{"compound": "monoclinic BiSe₂", "space_group": "C2/m", "method": "r2SCAN + spin-orbit coupling", "remark": "The undoped crystal's own electrons and holes change the coefficient by 10 μV/K or more up to 10¹⁸ per cm³ at 600 K and up to 10¹⁹ at 900 K, and the second set's often at heavier doping and lower temperature too. Those values hang on the gap, and on giving electrons and holes the same relaxation time. r2SCAN usually makes a gap too narrow. HSE06 gives these bands a gap of 0.70 eV", "undoped conductivity over relaxation time (third, 300 K) [×10¹⁸ per Ω m s]": 2.7e-05, "undoped conductivity over relaxation time (third, 600 K) [×10¹⁸ per Ω m s]": 0.0086, "undoped conductivity over relaxation time (third, 900 K) [×10¹⁸ per Ω m s]": 0.088}
{"compound": "rhombohedral Zr₃TaN₄", "space_group": "R3̄m", "method": "r2SCAN meta-GGA", "percent change of axes for 1 percent of volume (a)": 0.33, "percent change of axes for 1 percent of volume (c)": 0.34}
{"compound": "orthorhombic SrAl₂Te₂Se₂", "space_group": "Cccm", "method": "r2SCAN+rVV10", "remark": "without LO-TO splitting", "top optical phonon [cm⁻¹]": 407}
{"compound": "trigonal ordered HfSe₁.₅S₀.₅", "space_group": "P3̄m1", "method": "r2SCAN+rVV10", "vibrational free energy (50 K) [meV/atom]": 29, "vibrational free energy (100 K) [meV/atom]": 24, "vibrational free energy (200 K) [meV/atom]": 3, "vibrational free energy (298 K) [meV/atom]": -29, "vibrational free energy (600 K) [meV/atom]": -170, "vibrational free energy (1000 K) [meV/atom]": -417}
{"compound": "alpha-CoI₂", "space_group": "P3̄m1", "method": "r2SCAN+U+rVV10", "rms displacement at 298 K (Co, c) [Å]": 0.184, "rms displacement at 298 K (Co, perpendicular to c) [Å]": 0.116, "rms displacement at 298 K (I, c) [Å]": 0.157, "rms displacement at 298 K (I, perpendicular to c) [Å]": 0.121}
{"compound": "monoclinic Ba₂CuPO", "space_group": "P2₁/m", "system": "300 K", "method": "r2SCAN meta-GGA", "median free path (heat carriers) [nm]": 42, "median speed (heat carriers) [km/s]": 2.1, "median lifetime (heat carriers) [ps]": 17}
{"compound": "rhombohedral Nb₇Co₆", "space_group": "R3̄m", "method": "r2SCAN meta-GGA", "mean on site force constant (Nb) [N/m]": 159, "mean on site force constant (Co) [N/m]": 152}
{"compound": "SrMg3TiN4", "space_group": "Cm", "system": "at 600 K", "method": "r2SCAN meta-GGA", "lattice thermal conductivity [W/(m K)]": 4.4, "isotopically pure lattice thermal conductivity [W/(m K)]": 4.5, "lattice thermal conductivity in 100 nm grains [W/(m K)]": 3.6, "lattice thermal diffusivity [mm²/s]": 1.5, "isochoric heat capacity [MJ/(m³ K)]": 2.85, "heat capacity weighted anharmonic linewidth percent of frequency": 2.6}
{"compound": "tetragonal Al₂SiTe", "space_group": "I4̄2d", "system": "electron carriers", "method": "HSE06 + spin-orbit coupling", "Seebeck coefficient at 600 K (doping 1e+18 per cm³) [μV/K]": -579, "Seebeck coefficient at 600 K (doping 1e+19 per cm³) [μV/K]": -382, "Seebeck coefficient at 600 K (doping 1e+20 per cm³) [μV/K]": -195, "Seebeck coefficient at 600 K (doping 1e+21 per cm³) [μV/K]": -66}
{"compound": "alpha-ZnP₂O₆", "system": "holes", "method": "r2SCAN + spin-orbit coupling", "Seebeck coefficient at 600 K (doping 1e+18 per cm³) [μV/K]": 846, "Seebeck coefficient at 600 K (doping 1e+19 per cm³) [μV/K]": 647, "Seebeck coefficient at 600 K (doping 1e+20 per cm³) [μV/K]": 449, "Seebeck coefficient at 600 K (doping 1e+21 per cm³) [μV/K]": 254}
{"compound": "rhombohedral CdIn₄Sb₄Se", "space_group": "R3m", "method": "HSE06 + spin-orbit coupling", "undoped conductivity over relaxation time (a, 300 K) [×10¹⁸ per Ω m s]": 0.11, "undoped conductivity over relaxation time (a, 600 K) [×10¹⁸ per Ω m s]": 0.55, "undoped conductivity over relaxation time (a, 900 K) [×10¹⁸ per Ω m s]": 1.2}
{"compound": "La2S3", "space_group": "Pnma", "method": "r2SCAN and r2SCAN+rVV10", "static permittivity": 18.5, "lab value": "La2S3 (phase not stated): static permittivity 19.6 (at 1 kHz)"}
{"compound": "rhombohedral MnCrTi(PO₄)₃", "space_group": "R3c", "method": "r2SCAN+U", "remark": "without LO-TO splitting", "top optical phonon [cm⁻¹]": 1245}
{"compound": "triclinic InPSe₃S", "space_group": "P1", "system": "300 K", "method": "r2SCAN+rVV10", "lattice thermal conductivity within one 100 nm grain (a) [W/(m K)]": 1.4, "lattice thermal conductivity within one 100 nm grain (b) [W/(m K)]": 1.4, "lattice thermal conductivity within one 100 nm grain (c) [W/(m K)]": 1.6}
{"compound": "RhSiTe3", "space_group": "R-3", "system": "at 600 K", "method": "r2SCAN+rVV10", "lattice thermal conductivity within one 100 nm grain (a) [W/(m K)]": 5.8, "lattice thermal conductivity within one 100 nm grain (b) [W/(m K)]": 5.8, "lattice thermal conductivity within one 100 nm grain (c) [W/(m K)]": 0.44}
{"compound": "monoclinic C₅H₄Cl₂Cu₃N₃", "space_group": "P2₁/m", "system": "holes", "method": "r2SCAN + spin-orbit coupling", "remark": "The undoped crystal's own electrons and holes change the coefficient by 10 μV/K or more up to 10¹⁸ per cm³ at 600 K and up to 10²⁰ at 900 K, and the second set's often at heavier doping and lower temperature too. Those values, of which some even have their sign reversed, hang on the gap, and on giving electrons and holes the same relaxation time. r2SCAN usually makes a gap too narrow. HSE06 gives these bands a gap of 2.11 eV; The holes are so heavy that they may hop rather than move in bands, which the calculation assumes", "Seebeck coefficient at 600 K (doping 1e+18 per cm³) [μV/K]": 429, "Seebeck coefficient at 600 K (doping 1e+19 per cm³) [μV/K]": 588, "Seebeck coefficient at 600 K (doping 1e+20 per cm³) [μV/K]": 394, "Seebeck coefficient at 600 K (doping 1e+21 per cm³) [μV/K]": 190}
{"compound": "cubic SrSnF₆", "space_group": "Fm3̄m", "method": "r2SCAN meta-GGA", "calculated band gap [eV]": 6.70}
{"compound": "rhombohedral La₃O₃S", "space_group": "R3̄", "system": "600 K", "method": "r2SCAN meta-GGA", "lattice thermal conductivity (a) [W/(m K)]": 4.6, "lattice thermal conductivity (b) [W/(m K)]": 4.6, "lattice thermal conductivity (c) [W/(m K)]": 2.9}
{"compound": "pyrite-type OsS₂", "system": "holes", "method": "r2SCAN + spin-orbit coupling", "remark": "The undoped crystal's own electrons and holes change the coefficient by 10 μV/K or more up to 10²⁰ per cm³ at 300 K, up to 10²¹ at 600 K and up to 10²¹ at 900 K, and the second set's often at heavier doping and lower temperature too. Those values, of which some even have their sign reversed, hang on the gap, and on giving electrons and holes the same relaxation time. r2SCAN usually makes a gap too narrow. HSE06 gives these bands a gap of 0.67 eV", "highest power factor over relaxation time (300 K) [×10¹⁰ W/(m K² s)]": 17, "highest power factor over relaxation time (600 K) [×10¹⁰ W/(m K² s)]": 31, "highest power factor over relaxation time (900 K) [×10¹⁰ W/(m K² s)]": 24}
{"compound": "orthorhombic Cu₂HgGeTe₂S₂", "space_group": "Fmm2", "method": "r2SCAN + spin-orbit coupling", "remark": "The undoped crystal's own electrons and holes change the coefficient by 10 μV/K or more up to 10²⁰ per cm³ at 300 K, up to 10²⁰ at 600 K and up to 10²¹ at 900 K, and the second set's often at heavier doping and lower temperature too. Those values, of which some even have their sign reversed, hang on the overlap, and on giving electrons and holes the same relaxation time. r2SCAN can close a real gap. HSE06 gives these bands a gap of 0.40 eV", "undoped conductivity over relaxation time (300 K) [×10¹⁸ per Ω m s]": 2.4, "undoped conductivity over relaxation time (600 K) [×10¹⁸ per Ω m s]": 4.5, "undoped conductivity over relaxation time (900 K) [×10¹⁸ per Ω m s]": 7.8}
{"compound": "monoclinic Na₃Co₂SbO₆", "space_group": "C2/m", "method": "r2SCAN+U", "nearest neighbours (Sb–O) [Å]": 2.01, "nearest neighbours (Co–O) [Å]": 2.14, "nearest neighbours (Na–O) [Å]": 2.34}
{"compound": "hexagonal Nd₃CuGeS₇", "space_group": "P6₃", "method": "r2SCAN meta-GGA", "largest shear thickness coupling k2 [%]": 8.6, "largest clamped film e31f [C/m²]": 0.95, "largest harvesting figure [GPa]": 5.7}
{"compound": "C10H16CoO10", "space_group": "P-1", "method": "r2SCAN+U+rVV10", "isochoric specific heat at 298 K [J/(g K)]": 1.08}
{"compound": "cubic TlI", "system": "electron carriers", "method": "r2SCAN + spin-orbit coupling", "remark": "The undoped crystal's own electrons and holes change the coefficient by 10 μV/K or more up to 10¹⁸ per cm³ at 900 K, and the second set's often at heavier doping and lower temperature too. Those values hang on the gap, and on giving electrons and holes the same relaxation time. r2SCAN usually makes a gap too narrow. HSE06 gives these bands a gap of 1.26 eV", "Seebeck coefficient at 600 K (doping 1e+18 per cm³) [μV/K]": -418, "Seebeck coefficient at 600 K (doping 1e+19 per cm³) [μV/K]": -227, "Seebeck coefficient at 600 K (doping 1e+20 per cm³) [μV/K]": -80}
{"compound": "orthorhombic Ba₄GaSbO₈", "space_group": "Cmmm", "method": "r2SCAN meta-GGA", "nearest neighbours (Ga–O) [Å]": 1.93, "nearest neighbours (Sb–O) [Å]": 2.00, "nearest neighbours (Ba–O) [Å]": 2.67}
{"compound": "trigonal IrSF", "space_group": "P3m1", "method": "HSE06 + spin-orbit coupling", "undoped Seebeck coefficient (a, 900 K) [μV/K]": -198, "undoped Seebeck coefficient (c, 900 K) [μV/K]": 330}
{"compound": "rhombohedral Sc₃InS₆", "space_group": "R3", "system": "holes", "method": "HSE06 + spin-orbit coupling", "Seebeck coefficient at 900 K (doping 1e+18 per cm³) [μV/K]": 728, "Seebeck coefficient at 900 K (doping 1e+19 per cm³) [μV/K]": 530, "Seebeck coefficient at 900 K (doping 1e+20 per cm³) [μV/K]": 338, "Seebeck coefficient at 900 K (doping 1e+21 per cm³) [μV/K]": 169}
{"compound": "tetragonal BaS₃", "space_group": "P4̄2₁m", "system": "300 K", "method": "r2SCAN+rVV10", "median free path (heat carriers) [nm]": 34, "median speed (heat carriers) [km/s]": 2.5, "median lifetime (heat carriers) [ps]": 11}
{"compound": "omeiite (OsAs2)", "space_group": "Pnnm", "system": "at 600 K", "method": "r2SCAN meta-GGA", "frequency below which heat is carried (50%) [cm-1]": 94, "frequency below which heat is carried (90%) [cm-1]": 204}
{"compound": "β-NiB₄O₇", "method": "r2SCAN+U", "vibrational free energy (50 K) [meV/atom]": 123, "vibrational free energy (100 K) [meV/atom]": 123, "vibrational free energy (200 K) [meV/atom]": 120, "vibrational free energy (298 K) [meV/atom]": 114, "vibrational free energy (600 K) [meV/atom]": 69, "vibrational free energy (1000 K) [meV/atom]": -37}
{"compound": "hexagonal SiO₂", "space_group": "P6₃22", "method": "r2SCAN meta-GGA", "remark": "has imaginary modes; without LO-TO splitting", "top optical phonon [cm⁻¹]": 1269, "lab value": "SiO2 (P42/mnm): highest zone-centre phonon 966.2 cm⁻¹ (Raman)"}
{"compound": "orthorhombic Cs₂Pd₃Se₄", "space_group": "Fmmm", "system": "electron carriers", "method": "r2SCAN + spin-orbit coupling", "remark": "The undoped crystal's own electrons and holes change the coefficient by 10 μV/K or more up to 10¹⁸ per cm³ at 900 K, and the second set's often at heavier doping and lower temperature too. Those values hang on the gap, and on giving electrons and holes the same relaxation time. r2SCAN usually makes a gap too narrow. HSE06 gives these bands a gap of 1.80 eV", "highest power factor over relaxation time (300 K) [×10¹⁰ W/(m K² s)]": 23, "highest power factor over relaxation time (600 K) [×10¹⁰ W/(m K² s)]": 38, "highest power factor over relaxation time (900 K) [×10¹⁰ W/(m K² s)]": 41}